Simulation summary

formula, space group, case, functional, remark, result, measured
zinc silicon nitride, "P3m1, no. 156", -, PBE, without LO-TO splitting, maximum zone-center phonon frequency (no LO-TO splitting) 986 1/cm, -
titanium dioxide, -, "(100) surface slab, about 9 Å thick, with S for the outermost O", PBE, -, average nearest-neighbor distance ⟨dNN⟩ 1.971 Å; height difference Δz between the highest and lowest atoms 10.02 Å; nearest-neighbour distance from a substitution site to the rest of the slab 2.310 Å, -
cubic BaF2, Fm-3m, "Cs substituting for Ba, 12.5% Cs", PBE, -, total magnetization of the cell 1 μB; largest atomic spin magnetic moment 0.052 μB, -
In2Si2O7, C2/m, -, HSE06, -, theoretical largest energy gap near the Fermi level 5.066 eV; theoretical occupied-unoccupied gap 5.066 eV, -
Ag4TiS4, I-42m, "(100) surface, 8.8 Å film", PBE, -, electron affinity χ 4.75 eV, -
CdZnSe2, R3m, -, HSE06@PBE, -, theoretical largest energy gap near the Fermi level 1.518 eV; theoretical occupied-unoccupied gap 1.518 eV, "CdZnSe2 (alloy, F-43m): band gap = 2.1 eV (experimental value quoted from Adachi's 2009 compilation)"
CaMn2Sb2, P-3m1, "neutral Sb vacancy, under -2.4% of biaxial strain in the (0001) plane (on the ordered crystal's own axes), 30-atom cell, from the pure elements", PBEsol, -, formation energy 2.77 eV, -
4H hexagonal silver (0001) surface, -, 7.0 Å film, LDA, doubtful: it includes the strain energy of another functional's geometry, surface energy per unit area 1.20 J/m², Ag (Fm-3m): mean surface energy = 1.14 J/m²
WMoCuAl5, P4/mmm, "neutral W vacancy, 32-atom cell", PBEsol, -, average outward displacement of the defect's nearest neighbors -0.011 Å; largest displacement of a host atom 0.139 Å, -
TiNbSi4, Amm2, -, r²SCAN, -, DOS near EF (about ±0.4 eV) 0.372 states/eV per atom, -
gallium aluminum arsenide Ga4AlAs5, "Cm, no. 8", "(11-20) slab, 6.0 Å film", r²SCAN, -, theoretical min. direct gap 0.807 eV, "Al0.2Ga0.8As (alloy, F-43m): band gap = 1.7 eV (film, host layers of quantum well solar cell)"
Sn2GeSi7, "Imm2, no. 44", "neutral Ge antisite on the Si site (Ge(Si)) (site 4 of 7), 30-atom cell", HSE06, -, theoretical largest energy gap near the Fermi level 0.482 eV; theoretical occupied-unoccupied gap 0.482 eV, -
Mg4SSe3 (11-20) surface, "R3m, no. 160", 6.2 Å film, HSE06, -, electron affinity χ 2.87 eV, -
hafnium zirconium carbide HfZrC2, "P4/mmm, no. 123", -, PBE, -, DOS near EF (about ±0.2 eV) 0.136 states/eV per atom, -
intermetallic Cu2Zn, "I4/mmm, no. 139", -, LDA, -, DOS near EF (about ±0.4 eV) 0.277 states/eV per atom, -
Zn2PBr, "R3m, no. 160", "Si on the P site (Si(P)), under +1% of biaxial strain in the (0001) plane (on the ordered crystal's own axes), 1 in 7", PBE, -, substitution energy 1.73 eV, -